With DFT-PBE, we obtain for rock-salt HgSe (space group Fm-3m) (remark: doubtful: it includes the strain energy of another functional's geometry) a ΔE (vs. P3121 phase) of 2.56 meV/atom.

Calculations on EuPt2Ge2 (space group P2_1/c) with PBE+U yield a cell parameter a of 9.945 Å, a lattice parameter b of 4.500 Å, a unit-cell edge length c of 8.941 Å and a β (conventional cell) of 91.40 deg. Measurements on EuPt2Ge2 (P21/c) find a = 9.731, b = 4.446, c = 8.823 Å (single crystal, single-crystal X-ray diffraction, on the paper's own axes).

Calculations on a 2D form of MoS2 (uniaxial ε = -1.5% along the shortest lattice translation) with PET-OMAD-S (machine-learned potential) (remark: without LO-TO splitting) yield a maximum zone-center phonon frequency (no LO-TO splitting) of 464 cm^-1.

With MACE-MPA-0 (machine-learned potential), we obtain for BaCo2As2 (space group I4/mmm) (under biaxial strain of +4.5% in the (001) plane) a strain energy E_s of 18.17 meV/atom and a ⟨σ_∥⟩ (tension positive) of 3.041 GPa.

Calculations on LiCuClBr (space group P3m1) with optB88-vdW (remark: without LO-TO splitting) yield a maximum zone-center phonon frequency (no LO-TO splitting) of 373 cm^-1.

Calculations on Mo4Cr4CN7 (space group P3m1) with MACE-MPA-0 (machine-learned potential) yield a mean atomic volume of 9.2 Å³/atom.

With DFT-PBE, we obtain for In4Ga2As3Sb3 (space group C2) (+1.2% uniaxial strain along [001]) a calculated bandgap energy of 0.00 eV.

With WC, we obtain for SnMoCl4 (space group P2/m) a magnetic moment per atom of 0.37 Bohr magnetons per atom.

Calculations on NbTaSi (space group Ima2) with MACE-MPA-0 (machine-learned potential) (remark: without LO-TO splitting) yield a maximum zone-center phonon frequency (no LO-TO splitting) of 355 cm^-1.

Calculations on Cr3NiBi4 (space group P-3m1) (on the lattice of Cr3NiSb4) with DFT (LDA) yield a density of states within about 0.2 eV of the Fermi energy of 0.618 states/eV per atom, a spin polarization near E_F of 20.83 % and a largest local magnetic moment (spin contribution) of 3.484 Bohr magnetons.

Calculations on Pb8SSe7 (space group Amm2) with RPBE yield a calculated lowest direct band-gap energy E_dir of 0.251 eV.

With DFT-r2SCAN, we obtain for AgInAsCl (space group P3m1) (under biaxial strain of -2% in the (0001) plane) an out-of-plane strain normal to (0001) of 1.730 %.

Calculations on SnZnO2 (space group P4mm) with PBE+D3(BJ) yield a calculated lowest direct band-gap energy E_dir of 1.812 eV.

With PET-OMat-S (machine-learned potential), we obtain for zinc-blende SnC a VRH shear modulus G of 87.69 GPa, a Hill-averaged Young's modulus of 211.1 GPa, an elastic stiffness coefficient c11 of 198.8 GPa, an elastic stiffness coefficient c12 of 78.88 GPa and an elastic stiffness coefficient c44 of 113.2 GPa.

Calculations on a 2D form of GeP with HSE06@PBE yield a calculated lowest direct band-gap energy E_dir of 2.468 eV.

Calculations on Cu2NiSn (space group Pmmn) (under biaxial strain of +4.5% in the (001) plane) with DFT-PBE yield a mean atomic volume of 14.9 Å³/atom. As measured, unstrained Cu2NiSn (Fm-3m) has a volume of 13.26 Å³/atom (diffraction).